DFT results

With DFT-PBEsol, we obtain for CaYSbS [R3m] a density of states within about 0.2 eV of the Fermi energy of 0.157 states/eV per atom and an average electron speed at the Fermi level of 4.418 10⁵ m/s.
With DFT-HSE06, we obtain for NbV2Pd3 [P4/mmm] a density of states within about 0.2 eV of the Fermi energy of 0.690 states/eV per atom.
With rev-vdW-DF2, we obtain for SrRhGe3 [I4mm] (at 5 GPa) a density of states within about 0.2 eV of the Fermi energy of 0.335 states/eV per atom.
Calculations on NbMoAg2Al4 [P-4m2] (keeping the NbMoCu2Al4 lattice) with DFT-r2SCAN yield a density of states within about 0.2 eV of the Fermi energy of 0.585 states/eV per atom.
In experiments on unstrained Mn3Ge (Pm-3m), the ordered moment is 0.87 μB (powder, for Mn, saturation magnetisation per Mn). Calculations on L12 Mn3Ge [Pm-3m] (+2% biaxial strain in the (001) plane) with HSEsol yield a density of states within about 0.2 eV of the Fermi energy of 0.602 states/eV per atom, a spin polarization near the Fermi level of -57.75 % and a maximum site-projected spin moment of 4.293 Bohr magnetons.
Calculations on Zr2Cu4ZnAl [P-3m1] (keeping the Zr2Ni4ZnAl lattice) with DFT-PBEsol yield a density of states within about 0.2 eV of the Fermi energy of 0.470 states/eV per atom.
With DFT-PBEsol, we obtain for BaAu3Si [R3m] a density of states within about 0.2 eV of the Fermi energy of 0.308 states/eV per atom, a ħω_p (directional average) of 4.788 eV, an unscreened plasma energy in the basal plane of 4.663 eV, a c-axis unscreened plasma energy of 5.029 eV, a direction-averaged resistivity scaling figure of merit (ρ0λ) of 18.61 10⁻¹⁶ Ω m² and an in-plane ρλ product of 19.73 10⁻¹⁶ Ω m².
Calculations on Nb3Mo5 [Im-3m] with DFT-r2SCAN yield a density of states within about 0.2 eV of the Fermi energy of 0.483 states/eV per atom, a G_Hill of 92.13 GPa, an isotropic Young's modulus in the Voigt–Reuss–Hill (VRH) scheme of 244.8 GPa, an elastic modulus C11 of 425.8 GPa, an elastic modulus C12 of 144.4 GPa and an elastic modulus C44 of 68.94 GPa.